Computed values

- chalcopyrite ZnSiP<sub>2</sub>: HSE06 calculated band-gap energy 2.00 eV; vs experimental value: band gap 2.07 eV (experimental pseudodirect gap quoted from Landolt-Börnstein)
- Ba<sub>2</sub>SrY<sub>4</sub>O<sub>9</sub> in #146: GW (G0W0@r2SCAN) calculated band-gap energy 5.00 eV
- NaLi<sub>2</sub>P in #160: TASK calculated band-gap energy 2.09 eV
- MnFe in #123: r²SCAN calculated band-gap energy 0.00 eV
- Pt<sub>3</sub>Li<sub>2</sub> in #164, on the lattice of Pt3Ag2: r²SCAN calculated band-gap energy 0.00 eV
- Na<sub>2</sub>NiPd<sub>2</sub> in #12: HISS calculated band-gap energy 0.00 eV
- BaSr<sub>2</sub>Ga in #99: HSE06 calculated band-gap energy 0.00 eV
- L12 TaRh3 in Pm-3m: sX-LDA calculated band-gap energy 0.00 eV
- Zn3Pt6CoNi2 in C2/m: HSE06 calculated band-gap energy 0.00 eV
- TaTi<sub>2</sub>SiC<sub>4</sub> in #156, -0.8% uniaxial strain along [0001]: HSE06 calculated band-gap energy 0.00 eV
- ordered Sc<sub>0.25</sub>Al<sub>0.75</sub>N in #38, at 4 GPa: HSE06 calculated band-gap energy 4.13 eV
- ScSO in #8: DD-r2SCANH calculated band-gap energy 3.13 eV